{"compound": "BaSc4Zn5", "space_group": "P4/mmm", "method": "DFT (r2SCAN)", "volume [Å³/atom]": 20.6}
{"compound": "Ca6OSi2", "space_group": "Fm-3m", "method": "DFT (r2SCAN)", "volume [Å³/atom]": 24.1}
{"compound": "C5H6O3", "space_group": "P21/c", "method": "r2SCAN+rVV10", "volume [Å³/atom]": 8.9, "experimental value": "volume = 9.47 Å³/atom (100 K, diffraction)"}
{"compound": "ClO4PV", "space_group": "C2/c", "method": "r2SCAN+U", "volume [Å³/atom]": 13.7}
{"compound": "GeMn4N2Zn", "space_group": "P-6m2", "method": "DFT (r2SCAN)", "volume [Å³/atom]": 12.2}
{"compound": "Nb4NiGe", "space_group": "P4/mcc", "method": "DFT (r2SCAN)", "volume [Å³/atom]": 16.3}
{"compound": "Ge3SrTa", "space_group": "P63/mmc", "method": "DFT (r2SCAN)", "volume [Å³/atom]": 21.1}
{"compound": "PuRb4S8Sm3", "space_group": "R-3m", "method": "r2SCAN+rVV10", "volume [Å³/atom]": 28.2}
{"compound": "BaCuO7P2", "space_group": "P-1", "method": "DFT (r2SCAN)", "volume [Å³/atom]": 13.0, "experimental value": "volume = 12.84 Å³/atom (diffraction)"}
{"compound": "Nb2O8PuRb3", "space_group": "P-3m1", "method": "DFT (r2SCAN)", "volume [Å³/atom]": 19.2}
{"compound": "GeIr2LaSn", "space_group": "P4/nmm", "method": "DFT (r2SCAN)", "volume [Å³/atom]": 20.4}
{"compound": "Al2IrLa8", "space_group": "C2/m", "method": "DFT (r2SCAN)", "volume [Å³/atom]": 30.6}
{"compound": "Cu3ZnZr4", "space_group": "P4/mmm", "method": "DFT (r2SCAN)", "volume [Å³/atom]": 17.7}
{"compound": "Cu2Cr2O7", "space_group": "Fdd2", "method": "r2SCAN+U", "volume [Å³/atom]": 12.2}
{"compound": "Y2CrPt9", "space_group": "P4/mmm", "method": "DFT (r2SCAN)", "volume [Å³/atom]": 16.4}
{"compound": "MgNi2Sn2", "space_group": "Pmmn", "method": "DFT (r2SCAN)", "volume [Å³/atom]": 17.2}